{"compound": "NiPtNb2Si2", "space_group": "P21/m, no. 11", "method": "MACE-MPA-0 (machine-learned potential)", "bulk modulus [GPa]": 239}
{"compound": "NbTaIn2P4Br4", "system": "2D form", "method": "DFT (LDA)", "remark": "doubtful", "electron affinity [eV]": 5.73}
{"compound": "GaAlO3", "space_group": "R3c, no. 161", "system": "+3.6% biaxial strain in the (0001) plane", "method": "DFT-r2SCAN", "electron effective mass [electron masses]": 0.32}
{"compound": "TiPtSiGe", "space_group": "Pmc21", "system": "+4.5% biaxial strain in the (001) plane", "method": "DFT-PBEsol", "remark": "doubtful: it relaxed to a cell whose proportions differ from the given one's by over 8%", "theoretical band gap [eV]": 0.00}
{"compound": "ordered Si0.5Ge0.5", "space_group": "Imm2, no. 44", "method": "HSE06@PBE", "theoretical band gap [eV]": 1.03, "lab value": "Si0.5Ge0.5 (alloy, amorphous): optical gap 1.43 eV (film, hydrogenated a-Si,Ge:H, about 50 at.% Ge, magnetron sputtered, Tauc plot)"}
{"compound": "Ti4Hf3N7", "space_group": "R-3m, no. 166", "method": "DFT-PBE", "volume [Å³ per atom]": 10.5}
{"compound": "Sn3PbBa2O9", "space_group": "P4/mmm, no. 123", "method": "DFT-r2SCAN", "lattice constant a [Å]": 4.118, "lattice constant c [Å]": 12.35, "density [g/cm³]": 7.787, "mean distance to the nearest neighbour [Å]": 2.224, "shortest distance from Ba to its first shell of neighbours [Å]": 2.912, "longest distance from Ba to its first shell of neighbours [Å]": 2.925}
{"compound": "MgSn5O6", "space_group": "P4mm, no. 99", "method": "PBE0@PBE", "theoretical band gap [eV]": 1.53}
{"compound": "ordered Sc0.8In0.2N", "space_group": "Immm, no. 71", "system": "+0.8% biaxial strain in the (010) plane", "method": "DFT-PBE", "lattice constant a [Å]": 3.256, "lattice constant b [Å]": 4.534, "lattice constant c [Å]": 16.21, "density [g/cm³]": 5.059, "mean distance to the nearest neighbour [Å]": 2.254, "shortest distance from In to its first shell of neighbours [Å]": 2.267}
{"compound": "RuZrPb2O6", "space_group": "I4/m, no. 87", "method": "MACE-MPA-0 (machine-learned potential)", "volume [Å³ per atom]": 13.7}
{"compound": "anti-ThCr2Si2-type BiGd2O2", "method": "DFT-PBE", "density of states within about 0.2 eV of the Fermi level [states/eV per atom]": 0.140, "spin polarisation near the Fermi level [%]": -10.50, "largest spin moment on one atom [μB]": 6.875}
{"compound": "Ti2SiGeO8", "space_group": "Imm2, no. 44", "method": "DFT-r2SCAN", "hole mass (harmonic mean over directions) [m_e]": 1.591}
{"compound": "Pt4S3Se3Te2", "space_group": "Pm", "system": "+1.5% uniaxial strain along [100]", "method": "vdW-DF-C09", "volume [Å³ per atom]": 20.7}
{"compound": "beta-quartz germanium oxide", "method": "DFT-PBE", "formation energy [eV per atom]": -1.53, "lab value": "GeO2 (phase not stated): formation enthalpy -538 kJ/mol (298 K)"}
{"compound": "LiFeAs (lithium iron arsenide)", "space_group": "P4/nmm, no. 129", "system": "spins alternating (001) planes", "method": "DFT-PBE", "lattice constant a [Å]": 3.777, "lattice constant c [Å]": 6.127, "density [g/cm³]": 5.232, "mean distance to the nearest neighbour [Å]": 2.461, "lab value": "LiFeAs (P4/nmm): a = 3.77, c = 6.319 Å (single crystal, 90 K, single-crystal X-ray diffraction)"}
{"compound": "Al6Ni2Co", "space_group": "I4/mmm, no. 139", "method": "SevenNet-0 (machine-learned potential)", "bulk modulus [GPa]": 131}
{"compound": "W3NbS8", "space_group": "Pmm2, no. 25", "method": "GFN1-xTB (tight binding)", "volume [Å³ per atom]": 16.9}
{"compound": "Sn3HfSe8", "system": "2D form, +2% biaxial strain in its plane", "method": "DFT-PBEsol", "energy relative to the unstrained cell [meV/atom]": 7.324, "mean in-plane stress, positive in tension [N/m]": 1.407}
{"compound": "NbSi5C6", "space_group": "P3m1, no. 156", "system": "-0.8% biaxial strain in the (0001) plane", "method": "DFT-PBEsol", "density of states within about 0.4 eV of the Fermi level [states/eV per atom]": 0.202, "energy relative to the unstrained cell [meV/atom]": 2.768, "mean in-plane stress, positive in tension [GPa]": -4.379}
{"compound": "TaTiVC3", "space_group": "I4mm, no. 107", "system": "-1.6% biaxial strain in the (001) plane", "method": "DFT-PBE", "density of states within about 0.2 eV of the Fermi level [states/eV per atom]": 0.427, "energy relative to the unstrained cell [meV/atom]": 11.85, "mean in-plane stress, positive in tension [GPa]": -12.26}
{"compound": "AlNbO4 (aluminium niobate)", "space_group": "P-4m2, no. 115", "method": "revTPSS", "volume [Å³ per atom]": 9.9}
{"compound": "Mg2KRbF6", "space_group": "P4/mmm, no. 123", "system": "-0.8% biaxial strain in the (001) plane", "method": "PET-OMat-S (machine-learned potential)", "energy relative to the unstrained cell [meV/atom]": 0.711, "mean in-plane stress, positive in tension [GPa]": -1.066}
{"compound": "Ge2HfSiN4O2", "space_group": "P1, no. 1", "system": "+2% uniaxial strain along [010], other dimensions held", "method": "DFT-PBE", "remark": "doubtful", "energy relative to the unstrained cell [meV/atom]": 2.993}
{"compound": "V4C", "space_group": "Pm-3m", "method": "DFT-r2SCAN", "density of states within about 0.2 eV of the Fermi level [states/eV per atom]": 1.180}